DFT results

compound, space group, case, theory, result, measured
TaWMoRh, "F-43m, no. 216", -, MACE-MPA-0 (machine-learned potential), GH 54.93 GPa; aggregate Young's modulus Y (VRH) 155.1 GPa; elastic stiffness coefficient c11 328.4 GPa; elastic stiffness coefficient c12 272.9 GPa; elastic stiffness coefficient c44 86.55 GPa; Voigt-Reuss-Hill Poisson ratio ν_VRH 0.411, -
rock-salt caesium hydride, "Fm-3m, no. 225", -, revTPSS, GH 7.07 GPa; aggregate Young's modulus Y (VRH) 18.21 GPa; elastic stiffness coefficient c11 27.99 GPa; elastic stiffness coefficient c12 7.53 GPa; elastic stiffness coefficient c44 5.50 GPa, -
TiSiC2, "R3m, no. 160", -, MACE-MPA-0 (machine-learned potential), GH 59.38 GPa; aggregate Young's modulus Y (VRH) 158.4 GPa; elastic stiffness coefficient c11 285.9 GPa; elastic stiffness coefficient c12 155.4 GPa; elastic stiffness coefficient c13 85.41 GPa; elastic stiffness coefficient c33 230.1 GPa, -
CsCl-type ZrRu, -, -, PET-MAD-S 1.6 (machine-learned potential), GH 61.87 GPa; aggregate Young's modulus Y (VRH) 161.9 GPa; elastic stiffness coefficient c11 292.9 GPa; elastic stiffness coefficient c12 64.45 GPa; elastic stiffness coefficient c44 39.99 GPa; Voigt-Reuss-Hill Poisson ratio ν_VRH 0.308, -
Al3GaP4, "P-43m, no. 215", -, GGA-PBEsol, GH 47.48 GPa; aggregate Young's modulus Y (VRH) 120.4 GPa; largest normal-mode wavenumber at the simulation cell's Brillouin-zone center 433.6 1/cm; excess enthalpy over a mechanical mixture of F-43m GaP and F-43m AlP 3.088 meV per atom; Voigt-Reuss-Hill Poisson ratio ν_VRH 0.268; Vickers hardness (empirical model) 7.169 GPa, -
CaAlSiH, P3m1, -, GGA-PBEsol, GH 41.05 GPa; aggregate Young's modulus Y (VRH) 99.15 GPa; elastic stiffness coefficient c11 157.2 GPa; elastic stiffness coefficient c12 52.23 GPa; elastic stiffness coefficient c13 27.94 GPa; elastic stiffness coefficient c33 54.96 GPa, -
alpha-elemental tin, "Fd-3m, no. 227", pressurized to 2 GPa, PET-OMAD-S (machine-learned potential), GH 17.86 GPa; aggregate Young's modulus Y (VRH) 47.53 GPa; elastic stiffness coefficient c11 62.91 GPa; elastic stiffness coefficient c12 38.72 GPa; elastic stiffness coefficient c44 23.19 GPa; Voigt-Reuss-Hill Poisson ratio ν_VRH 0.331, "Sn (Fd-3m) at ambient pressure: C12 = 29.3 GPa (inelastic neutron scattering), C44 = 36.2 GPa (semiconducting form); Sn (body-centred tetragonal, I41/amd) at ambient pressure: shear modulus = 19 GPa; Sn (gray tin, Fd-3m) at ambient pressure: C11 = 69 GPa (300 K); Sn (tetragonal, I41/amd) at ambient pressure: Poisson's ratio = 0.33 (298 K); Sn (β (tetragonal), I41/amd) at ambient pressure: Young's modulus = 44 GPa"
zinc-blende aluminum monophosphide, -, -, PET-OMAD-S (machine-learned potential), GH 42.97 GPa; aggregate Young's modulus Y (VRH) 109.9 GPa; elastic stiffness coefficient c11 121.3 GPa; elastic stiffness coefficient c12 63.66 GPa; elastic stiffness coefficient c44 56.20 GPa; Voigt-Reuss-Hill Poisson ratio ν_VRH 0.279, -
boron nitride, "F-43m, no. 216", -, GGA-PBEsol, GH 388.2 GPa; aggregate Young's modulus Y (VRH) 872.0 GPa; elastic stiffness coefficient c11 792.2 GPa; elastic stiffness coefficient c12 182.3 GPa; elastic stiffness coefficient c44 456.3 GPa, "shear modulus = 399 GPa (zincblende, single crystal, Brillouin scattering), Young's modulus = 900 GPa (cubic), C11 = 820 GPa, C12 = 190 GPa (cubic, 298 K), C44 = 480 GPa (cubic)"
CsAu, Pm-3m, at 4.5 GPa, GGA-PBEsol, GH 11.24 GPa; aggregate Young's modulus Y (VRH) 30.62 GPa; elastic stiffness coefficient c11 41.07 GPa; elastic stiffness coefficient c12 34.89 GPa; elastic stiffness coefficient c44 24.56 GPa, -
B1 lithium chloride, -, -, DFT-LDA, GH 27.36 GPa; aggregate Young's modulus Y (VRH) 67.15 GPa; elastic stiffness coefficient c11 76.90 GPa; elastic stiffness coefficient c12 23.09 GPa; elastic stiffness coefficient c44 27.67 GPa, "shear modulus = 19.26 GPa (rock salt, 295 K, Hill average of single-crystal constants, ultrasonic pulse), Young's modulus = 47.97 GPa (NaCl structure, polycrystal, 298 K, Voigt-Reuss-Hill average of single-crystal constants, from single-crystal elastic constants), C11 = 49.4 GPa (single crystal, 300 K), C12 = 22.6 GPa (300 K), C44 = 24.9 GPa (300 K)"
γ-titanium monoaluminide, "P4/mmm, no. 123", -, PET-OMAD-S (machine-learned potential), GH 61.78 GPa; aggregate Young's modulus Y (VRH) 155.5 GPa; largest normal-mode wavenumber at the simulation cell's Brillouin-zone center 327.9 1/cm; Voigt-Reuss-Hill Poisson ratio ν_VRH 0.259; polycrystalline longitudinal sound velocity 6.942 km s⁻¹; vt (polycrystal) 3.960 km s⁻¹, "TiAl (L1_0, P4/mmm): Young's modulus = 173 GPa (298 K); TiAl (γ, P4/mmm): shear modulus = 75.7 GPa (298 K), Poisson's ratio = 0.238"
Ta2WRu, P4/mmm, -, MACE-MPA-0 (machine-learned potential), GH 116.3 GPa; aggregate Young's modulus Y (VRH) 307.2 GPa; elastic stiffness coefficient c11 465.7 GPa; elastic stiffness coefficient c12 199.7 GPa; elastic stiffness coefficient c13 191.2 GPa; elastic stiffness coefficient c33 473.9 GPa, -
InAl2P2As, "I-4m2, no. 119", -, PET-OMAD-S (machine-learned potential), GH 34.42 GPa; aggregate Young's modulus Y (VRH) 88.98 GPa; elastic stiffness coefficient c11 126.8 GPa; elastic stiffness coefficient c12 32.37 GPa; elastic stiffness coefficient c13 55.83 GPa; elastic stiffness coefficient c33 101.1 GPa, -
NbMo, "Pm-3m, no. 221", -, PET-OMAD-S (machine-learned potential), GH 56.79 GPa; aggregate Young's modulus Y (VRH) 155.7 GPa; elastic stiffness coefficient c11 320.1 GPa; elastic stiffness coefficient c12 141.9 GPa; elastic stiffness coefficient c44 41.65 GPa; Voigt-Reuss-Hill Poisson ratio ν_VRH 0.371, -
delafossite InCuO2, "R-3m, no. 166", -, GGA-PBEsol, GH 36.84 GPa; aggregate Young's modulus Y (VRH) 101.3 GPa; elastic stiffness coefficient c11 177.7 GPa; elastic stiffness coefficient c12 77.60 GPa; elastic stiffness coefficient c13 108.8 GPa; elastic stiffness coefficient c33 336.9 GPa, -
TiWCuAl, F-43m, -, PET-MAD-S 1.6 (machine-learned potential), GH 33.44 GPa; aggregate Young's modulus Y (VRH) 93.56 GPa; elastic stiffness coefficient c11 169.5 GPa; elastic stiffness coefficient c12 146.5 GPa; elastic stiffness coefficient c44 65.80 GPa; Voigt-Reuss-Hill Poisson ratio ν_VRH 0.399, -
LiNi2Si, "Fm-3m, no. 225", -, PET-OMat-S (machine-learned potential), GH 58.43 GPa; aggregate Young's modulus Y (VRH) 155.6 GPa; elastic stiffness coefficient c11 182.2 GPa; elastic stiffness coefficient c12 140.0 GPa; elastic stiffness coefficient c44 112.1 GPa; Voigt-Reuss-Hill Poisson ratio ν_VRH 0.332, -
scheelite-type barium molybdate(VI), -, -, GGA-PBEsol, GH 25.20 GPa; aggregate Young's modulus Y (VRH) 66.77 GPa; elastic stiffness coefficient c11 97.40 GPa; elastic stiffness coefficient c12 57.61 GPa; elastic stiffness coefficient c13 45.37 GPa; elastic stiffness coefficient c33 84.03 GPa, -
antifluorite Rb2S, Fm-3m, -, GGA-PBE, GH 7.54 GPa; aggregate Young's modulus Y (VRH) 19.50 GPa; elastic stiffness coefficient c11 29.20 GPa; elastic stiffness coefficient c12 8.94 GPa; elastic stiffness coefficient c44 6.18 GPa, -
Ni3Pd, "P63/mmc, no. 194", -, PET-OMat-S (machine-learned potential), GH 60.01 GPa; aggregate Young's modulus Y (VRH) 162.6 GPa; elastic stiffness coefficient c11 282.1 GPa; elastic stiffness coefficient c12 150.8 GPa; elastic stiffness coefficient c13 126.0 GPa; elastic stiffness coefficient c33 311.5 GPa, -
HfWN2, "P-6m2, no. 187", -, PET-OMat-S (machine-learned potential), GH 190.1 GPa; aggregate Young's modulus Y (VRH) 472.7 GPa; elastic stiffness coefficient c11 561.0 GPa; elastic stiffness coefficient c12 146.6 GPa; elastic stiffness coefficient c13 185.6 GPa; elastic stiffness coefficient c33 608.5 GPa, -
antifluorite dilithium oxide, -, -, GGA-PBEsol, GH 72.54 GPa; aggregate Young's modulus Y (VRH) 169.1 GPa; elastic stiffness coefficient c11 209.7 GPa; elastic stiffness coefficient c12 21.62 GPa; elastic stiffness coefficient c44 60.92 GPa, "Young's modulus = 140 GPa (ceramic), C11 = 202 GPa (300 K, inelastic neutron scattering), C12 = 21.5 GPa (300 K, inelastic neutron scattering), C44 = 59 GPa (300 K, inelastic neutron scattering)"
KCdSb, P4/nmm, -, GGA-PBEsol, GH 12.94 GPa; aggregate Young's modulus Y (VRH) 33.07 GPa; elastic stiffness coefficient c11 52.23 GPa; elastic stiffness coefficient c12 13.67 GPa; elastic stiffness coefficient c13 14.48 GPa; elastic stiffness coefficient c33 36.36 GPa, -